Calculated properties

RbNaMgO2 (C2/c)
functional: r2SCAN
calculated VBM–CBM gap: 3.44 eV

LiNbO3-type MgTiO3 (R3c), -1.5% uniaxial strain along [0001], other dimensions held
functional: DD-r2SCANH
calculated VBM–CBM gap: 5.62 eV
experiment: unstrained MgTiO3 (geikielite, R-3): band gap 3.7 eV

ordered Ge₀.₃₇₅Si₀.₆₂₅ (#160), in the Sn₃Si₅ lattice
functional: SCAN
calculated VBM–CBM gap: 0.46 eV

Pd₄CuAuSn₄ (#12)
functional: HSE12s
calculated VBM–CBM gap: 0.00 eV

GeNb₃C₃Sn (#25)
functional: HSE06
calculated VBM–CBM gap: 0.00 eV

Ta2CrIr (P4/mmm), -1.2% biaxial strain in the (001) plane
functional: HSE06
calculated VBM–CBM gap: 0.00 eV

CrAlS₃ (#36), in the CrAlSe₃ lattice
functional: HSE06
calculated VBM–CBM gap: 1.90 eV

GeBi₄Te₇ (#164), uniaxial [11-20] strain of -1.6%
functional: optB86b-vdW
calculated VBM–CBM gap: 0.42 eV
experiment: unstrained GeBi4Te7 (P-3m1): band gap 0.21 eV (powder, temperature dependence of resistivity in the intrinsic region)